- AgTlGeCl$_{6}$ (P312): AM05 theoretical minimum direct energy gap 1.307 eV
- Cs2H2FCl3 (Fmm2), -2.4% uniaxial strain along [100]: r²SCAN theoretical minimum direct energy gap 5.565 eV
- CaAl$_{2}$Te$_{4}$ (P4/nbm), +0.5% biaxial strain in the (001) plane: ωB97X theoretical minimum direct energy gap 6.188 eV
- powellite (CaMoO$_{4}$), +2% biaxial strain in the (001) plane: GGA-PBEsol theoretical minimum direct energy gap 3.401 eV; vs measured: unstrained CaMoO4 (I41/a): band gap 3.87 eV (powder, optical band gap)
- MgCd$_{2}$Zn$_{2}$Se$_{5}$ (Imm2): HSE theoretical minimum direct energy gap 2.087 eV
- ordered ZnSe$_{0.4}$Te$_{0.6}$ (I$\bar{4}$m2): HSE theoretical minimum direct energy gap 1.986 eV, harmonic average of the effective mass of holes over crystal directions 0.275 m₀, isotropic shear modulus μ (Hill approximation) 25.85 GPa, aggregate Young's modulus Y (VRH) 66.64 GPa, elastic stiffness coefficient c$_{11}$ 93.70 GPa, elastic stiffness coefficient c$_{12}$ 24.03 GPa
- Ag$_{3}$PSe$_{4}$ (Pmn2$_{1}$): HSE theoretical minimum direct energy gap 1.309 eV
- Cs$_{2}$BaSn$_{2}$Te$_{4}$ (C2/m): MS1 theoretical minimum direct energy gap 0.878 eV
- AlN (P4$_{2}$/mnm), at 12 GPa: r2SCAN+rVV10 theoretical minimum direct energy gap 4.865 eV; vs measured: AlN (F-43m): smallest direct gap 5.93 eV (film, spectroscopic ellipsometry)
- vacancy-ordered double perovskite Cs$_{2}$PbCl$_{6}$, on the lattice of Cs2GeCl6: HSE theoretical minimum direct energy gap 2.733 eV
- BaMgAg2V2O8 (P-3): GGA-PBEsol theoretical minimum direct energy gap 2.858 eV
- Ag$_{2}$Se$_{3}$Mo$_{3}$O$_{16}$ (C2): r²SCAN theoretical minimum direct energy gap 2.461 eV
- orthorhombic CsPbBr$_{3}$, +1.6% uniaxial strain along [001], other dimensions held: vdW-DF3-opt2 theoretical minimum direct energy gap 2.869 eV
- Cs$_{3}$WO$_{3}$F$_{3}$ (R3): TM theoretical minimum direct energy gap 4.615 eV
- C (Fd-3m): HSE12s theoretical minimum direct energy gap 7.225 eV; vs measured: smallest direct gap 7.3 eV (diamond, Γ25'v to Γ15c)
- SrHfO$_{3}$ (R$\bar{3}$), -1% biaxial strain in the (0001) plane: AM05 theoretical minimum direct energy gap 4.856 eV; vs measured: SrHfO3 (Pnma): band gap 6.1 eV (film, spectroscopic ellipsometry)
- Hf$_{3}$GeO$_{8}$ (C2/m), on the lattice of Ti3GeO8: HSE (remark: doubtful: the cells may differ in a second way, such as a distortion that only some of them made, so their differences needn't come from the stated change) theoretical minimum direct energy gap 5.101 eV
- Pb$_{2}$Cd$_{2}$S$_{3}$Se (R$\bar{3}$m): HISS+SOC theoretical minimum direct energy gap 1.270 eV
- PoGa$_{2}$S$_{4}$ (I4/m): HSE theoretical minimum direct energy gap 2.887 eV
- SrCaNBr (P6$_{3}$mc), on the lattice of SrCaNI: GW (G0W0@HSE06) theoretical minimum direct energy gap 3.222 eV
- Ba$_{2}$AlTaO$_{6}$ (Fm$\bar{3}$m): GW (G0W0@HSE06) theoretical minimum direct energy gap 5.858 eV
- B$_{4}$N$_{3}$P (Pm): r²SCAN theoretical minimum direct energy gap 1.888 eV
- CaGaH$_{5}$ (P2$_{1}$), +3% biaxial strain in the (001) plane: BLYP+D3(BJ) theoretical minimum direct energy gap 3.162 eV
- Al2InP3 (P3m1): HSE theoretical minimum direct energy gap 2.753 eV
- AlBP$_{2}$ (P$\bar{4}$m2), at 8 GPa: r²SCAN theoretical minimum direct energy gap 0.901 eV
- BaYF$_{5}$ (P4/mmm), -1.5% biaxial strain in the (001) plane: HSE theoretical minimum direct energy gap 8.746 eV
- Ba$_{2}$Ca$_{2}$SiGeTe$_{8}$ (Pm): evGW0@r2SCAN theoretical minimum direct energy gap 1.939 eV
- AgHS (Aem2), +0.75% biaxial strain in the (100) plane: r2SCAN+D3(BJ) theoretical minimum direct energy gap 2.666 eV
- Al$_{6}$SbAs$_{5}$ (Cm): TASK theoretical minimum direct energy gap 0.677 eV
- Cs$_{2}$Na$_{2}$ZrS$_{3}$Se (P1), on the lattice of Cs2Ag2ZrS3Se: GGA-PBEsol theoretical minimum direct energy gap 2.772 eV
- In$_{3}$AlSbAs$_{3}$ (Amm2): HSE theoretical minimum direct energy gap 0.591 eV, harmonic average of the effective mass of holes over crystal directions 0.108 m₀
- Rb$_{2}$CaCl$_{2}$I$_{2}$ (I4/mmm): B3LYP theoretical minimum direct energy gap 5.525 eV